According to DFT (PBE), BC8 Si (remark: doubtful) has a shear modulus (Hill average) of 65.56 GPa, a Young's modulus (Hill average) of 156.1 GPa, a Poisson's ratio (Hill average) of 0.191, a Vickers hardness (empirical estimate) of 9.899 GPa, a longitudinal speed of sound in a polycrystal of 8.244 km/s and a transverse speed of sound in a polycrystal of 5.097 km/s. As measured, Si (Fd-3m) has a shear modulus of 64.1 GPa, a Poisson's ratio of 0.23 (substrate), a longitudinal speed of sound of 9 km/s (293 K) and a transverse speed of sound of 5.41 km/s. As measured, Si (cubic, Fd-3m) has a Knoop hardness of 11.28 GPa (298 K). As measured, Si (phase not stated) has a Young's modulus of 160 GPa (membrane material). At the MACE-MPA-0 (machine-learned potential) level, Ti4PtNi3Si4 (#6) shows a shear modulus (Hill average) of 88.93 GPa, a Young's modulus (Hill average) of 226.7 GPa, a Poisson's ratio (Hill average) of 0.275, a longitudinal speed of sound in a polycrystal of 6.485 km/s, a transverse speed of sound in a polycrystal of 3.615 km/s and an elastic Debye temperature of 500.5 K. According to PET-OMat-S (machine-learned potential), ordered HfGe0.5Sn0.5 (#160) has a shear modulus (Hill average) of 18.82 GPa, a Young's modulus (Hill average) of 52.54 GPa, an elastic constant C11 of 90.09 GPa, an elastic constant C12 of 72.85 GPa, an elastic constant C13 of 78.19 GPa and an elastic constant C33 of 146.4 GPa. At the DFT (LDA) level, ordered AlAs0.5P0.5 (#156) shows a shear modulus (Hill average) of 42.18 GPa, a Young's modulus (Hill average) of 108.0 GPa, an elastic constant C11 of 144.7 GPa, an elastic constant C12 of 57.59 GPa and an elastic constant C13 of 42.29 GPa. At the PET-OMAD-S (machine-learned potential) level, In3PAsSb (#156) shows a shear modulus (Hill average) of 22.59 GPa, a Young's modulus (Hill average) of 59.13 GPa, an elastic constant C11 of 84.98 GPa, an elastic constant C12 of 35.48 GPa, an elastic constant C13 of 31.80 GPa and an elastic constant C33 of 96.10 GPa. According to MACE-MPA-0 (machine-learned potential), Ta3Se8 (#148) has a shear modulus (Hill average) of 23.14 GPa, a Young's modulus (Hill average) of 56.51 GPa, an elastic constant C11 of 64.36 GPa, an elastic constant C12 of 24.33 GPa, an elastic constant C13 of 19.20 GPa and an elastic constant C33 of 51.96 GPa. At the PET-OMAD-S (machine-learned potential) level, CdIn2SnSb4 (#8) shows a shear modulus (Hill average) of 19.98 GPa, a Young's modulus (Hill average) of 51.93 GPa, a Poisson's ratio (Hill average) of 0.299, a longitudinal speed of sound in a polycrystal of 3.493 km/s, a transverse speed of sound in a polycrystal of 1.869 km/s and an elastic Debye temperature of 191.1 K. At the PET-OMat-S (machine-learned potential) level, YNbO4 (Cmmm) shows a shear modulus (Hill average) of 70.14 GPa, a Young's modulus (Hill average) of 184.3 GPa, a Poisson's ratio (Hill average) of 0.314, a longitudinal speed of sound in a polycrystal of 7.210 km/s, a transverse speed of sound in a polycrystal of 3.753 km/s and an elastic Debye temperature of 523.0 K. At the SevenNet-l3i5 (machine-learned potential) level, CoMnB2 (#38) shows a shear modulus (Hill average) of 109.7 GPa, a Young's modulus (Hill average) of 293.7 GPa, a Poisson's ratio (Hill average) of 0.339, a longitudinal speed of sound in a polycrystal of 7.940 km/s, a transverse speed of sound in a polycrystal of 3.918 km/s and an elastic Debye temperature of 658.3 K. At the PET-OMAD-S (machine-learned potential) level, ordered AlP0.8As0.2 (#8) shows a shear modulus (Hill average) of 41.22 GPa, a Young's modulus (Hill average) of 105.4 GPa, a Poisson's ratio (Hill average) of 0.279, a Vickers hardness (empirical estimate) of 6.224 GPa, a longitudinal speed of sound in a polycrystal of 7.122 km/s and a transverse speed of sound in a polycrystal of 3.944 km/s. At the MACE-MPA-0 (machine-learned potential) level, YCoCu (#74) shows a shear modulus (Hill average) of 33.40 GPa, a Young's modulus (Hill average) of 90.26 GPa, a Poisson's ratio (Hill average) of 0.351, a longitudinal speed of sound in a polycrystal of 4.443 km/s, a transverse speed of sound in a polycrystal of 2.128 km/s and an elastic Debye temperature of 283.6 K. At the DFT (PBE) level, SnSe (#225) (with the lattice vectors of GeSe) shows a shear modulus (Hill average) of 37.20 GPa, a Young's modulus (Hill average) of 100.2 GPa, an elastic constant C11 of 275.8 GPa, an elastic constant C12 of 24.71 GPa, an elastic constant C44 of 11.13 GPa and a Poisson's ratio (Hill average) of 0.346. Experimentally, unstrained SnSe (Pnma) has a Poisson's ratio of 0.37 (ultrasonic pulse echo). Experimentally, unstrained SnSe (α, Pnma) has a shear modulus of 16 GPa and a Young's modulus of 39 GPa. According to PET-OMat-S (machine-learned potential), AlGa2PAs2 (Imm2) has a shear modulus (Hill average) of 41.28 GPa, a Young's modulus (Hill average) of 102.7 GPa, a Poisson's ratio (Hill average) of 0.244, a Vickers hardness (empirical estimate) of 6.234 GPa, a longitudinal speed of sound in a polycrystal of 5.365 km/s and a transverse speed of sound in a polycrystal of 3.123 km/s. At the EAM (force field) level, FeCo2Pd (#12) shows a shear modulus (Hill average) of 51.07 GPa, a Young's modulus (Hill average) of 140.1 GPa, a Poisson's ratio (Hill average) of 0.371, a longitudinal speed of sound in a polycrystal of 5.107 km/s, a transverse speed of sound in a polycrystal of 2.310 km/s and an elastic Debye temperature of 337.3 K. At the SevenNet-0 (machine-learned potential) level, CoZrO3 (#161) shows a shear modulus (Hill average) of 50.00 GPa, a Young's modulus (Hill average) of 134.6 GPa, an elastic constant C11 of 219.2 GPa, an elastic constant C12 of 124.2 GPa, an elastic constant C13 of 111.3 GPa and an elastic constant C33 of 186.2 GPa. At the DFT (LDA) level, 6H-ZnS (P63mc) (started as P63mc (form 1)) shows a shear modulus (Hill average) of 35.20 GPa, a Young's modulus (Hill average) of 92.82 GPa, an elastic constant C11 of 135.8 GPa, an elastic constant C12 of 66.27 GPa and an elastic constant C13 of 52.91 GPa. Measurements on ZnS (F-43m) find a shear modulus of 31.5 GPa (295 K, Voigt-Reuss-Hill average of measured elastic constants). Measurements on ZnS (phase not stated) find a Young's modulus of 74 GPa (standard grade). At the SevenNet-l3i5 (machine-learned potential) level, In5NAs4 (#8) shows a shear modulus (Hill average) of 22.53 GPa and a Young's modulus (Hill average) of 58.87 GPa. According to MACE-MPA-0 (machine-learned potential), Cd2MnZnS4 (#8) has a shear modulus (Hill average) of 17.88 GPa, a Young's modulus (Hill average) of 48.32 GPa, a Poisson's ratio (Hill average) of 0.351, a longitudinal speed of sound in a polycrystal of 4.329 km/s, a transverse speed of sound in a polycrystal of 2.072 km/s and an elastic Debye temperature of 241.9 K. At the DFT (r2SCAN) level, α-Sn (#227) shows a shear modulus (Hill average) of 25.47 GPa, a Young's modulus (Hill average) of 63.95 GPa, an elastic constant C11 of 67.55 GPa, an elastic constant C12 of 31.59 GPa, an elastic constant C44 of 32.17 GPa and a Poisson's ratio (Hill average) of 0.255. When it is measured, the C11 is 69 GPa (semiconducting form), the C12 is 29.3 GPa (gray tin, 300 K) and the C44 is 36.2 GPa (gray tin). When Sn (I41/amd) is measured, the shear modulus is 20.8 GPa (polycrystal, rolled), the Young's modulus is 55 GPa (298 K) and the Poisson's ratio is 0.33 (293 K, annealed). At the DFT (PBE) level, fluorite-type SrCl2 (Fm-3m) shows a shear modulus (Hill average) of 13.19 GPa, a Young's modulus (Hill average) of 35.00 GPa, an elastic constant C11 of 66.59 GPa, an elastic constant C12 of 17.33 GPa and an elastic constant C44 of 8.44 GPa. In the lab, SrCl2 (Fm-3m) shows a shear modulus of 14.34 GPa (fluorite, single crystal, 300 K, isotropic Hill average from single-crystal elastic constants, ultrasonic pulse), a C11 of 70.2 GPa (195 K, ultrasonic pulse echo), a C12 of 16.4 GPa (195 K, ultrasonic pulse echo) and a C44 of 9.45 GPa (fluorite, single crystal, 300 K, ultrasonic). At the PET-MAD-S 1.6 (machine-learned potential) level, CuSbN2 (#122) shows a shear modulus (Hill average) of 43.70 GPa, a Young's modulus (Hill average) of 118.5 GPa, an elastic constant C11 of 163.1 GPa, an elastic constant C12 of 114.4 GPa, an elastic constant C13 of 121.4 GPa and an elastic constant C33 of 194.2 GPa. According to MACE-MPA-0 (machine-learned potential), Cd3Ga2O6 (#160) has a shear modulus (Hill average) of 20.00 GPa, a Young's modulus (Hill average) of 56.90 GPa, an elastic constant C11 of 138.5 GPa, an elastic constant C12 of 113.7 GPa, an elastic constant C13 of 93.54 GPa and an elastic constant C33 of 239.8 GPa. At the SevenNet-0 (machine-learned potential) level, InBP2 (P-4m2) shows a shear modulus (Hill average) of 15.09 GPa, a Young's modulus (Hill average) of 42.50 GPa, an elastic constant C11 of 110.2 GPa, an elastic constant C12 of 34.79 GPa, an elastic constant C13 of 86.34 GPa and an elastic constant C33 of 145.2 GPa. According to PET-OMAD-S (machine-learned potential), YAlN2 (#156) has a shear modulus (Hill average) of 24.01 GPa, a Young's modulus (Hill average) of 67.68 GPa, an elastic constant C11 of 176.1 GPa, an elastic constant C12 of 81.89 GPa, an elastic constant C13 of 103.4 GPa and an elastic constant C33 of 200.9 GPa.